Simulation summary

Compound & Space group & Theory & Remark & net spin moment [μ_B/atom] & expt. \\
\hline
MnFe3N (manganese iron nitride) & #123 & r2SCAN & - & 0.94 & - \\
BaHF3 & #11 & r2SCAN+rVV10 & - & 0.00 & - \\
K2RhTe2 (potassium rhodium telluride) & #71 & r2SCAN+rVV10 & the magnetic order is undecided & 0.20 & - \\
GdWB (gadolinium tungsten boride) & #189 & r2SCAN & - & 0.00 & - \\
BeMnSiO4 & #4 & r2SCAN+U & - & 0.00 & - \\
Ba4Fe4O9 (barium iron oxide) & #35 & r2SCAN+U & - & 0.00 & - \\
PbO (lead oxide) & #113 & r2SCAN+rVV10 & - & 0.00 & - \\
SiN2H2 & I-42d & r2SCAN & - & 0.00 & - \\
SiH5SBr & #8 & r2SCAN+rVV10 & - & 0.00 & - \\
ordered BaI1.6Cl0.4 & #71 & PBE & - & 0.00 & - \\
SrIBr & Pnma & HSE06+D3 & - & 0.00 & - \\
intermetallic V2Pt3 & #139 & LDA & - & 0.00 & - \\
LiCr2O4 (lithium chromium oxide) & #91 & r2SCAN+U & - & 0.71 & - \\
LiAgTe2F10 & #15 & r2SCAN+D4 & - & 0.00 & - \\
Cs2NaLuCl6 (cesium sodium lutetium chloride) & #164 & r2SCAN+rVV10 & - & 0.00 & - \\
LaLuS3 & Cmcm & r2SCAN & - & 0.00 & - \\
AlSbI6 & #15 & r2SCAN+rVV10 & - & 0.00 & - \\
intermetallic TmNiAl2 & #63 & PBE & 4f moments left out & 0.00 & - \\
ThPSe & #14 & r2SCAN+rVV10 & - & 0.00 & - \\
Mn2FeO3F & R-3m & r2SCAN+U & - & 0.71 & - \\
MnZnGe2As4 & #17 & r2SCAN & - & 0.00 & - \\
Sr2CrOsO6 (strontium chromium osmium oxide) & #87 & PBE & - & 0.00 & Sr2CrOsO6 (R-3): saturation moment per atom = 0.022 μB (polycrystal, 4.5 K, vibrating-sample magnetometry up to 35 T) \\
Mg3AlN3 (magnesium aluminum nitride) & #160 & r2SCANh & - & 0.00 & - \\
LiCuMnS2 & P2/m & PBE & - & 0.00 & - \\
B2SO6 & #43 & PBE0 & - & 0.00 & - \\
Ca2FeTcO6 (calcium iron technetium oxide) & #14 & r2SCAN & - & 0.00 & - \\
Cs3Ni2O5 & C2/m & r2SCAN+U & - & 0.00 & - \\
CaMgZnN2 & P3m1 & BEEF-vdW & - & 0.00 & - \\
Ba2PBr & #227 & r2SCAN+rVV10 & - & 0.00 & - \\
NiVO3 & Cc & r2SCAN+U & - & 0.00 & - \\
R-phase BiFeO3 & - & PBE & - & 0.00 & BiFeO3 (perovskite): saturation moment per atom = 0.01 μB (in a saturating field, 5 K, weak ferromagnetism of canted antiferromagnet, epitaxial film, SQUID magnetometry) \\
intermetallic GdCo3Al2 & #191 & r2SCAN & - & 0.81 & - \\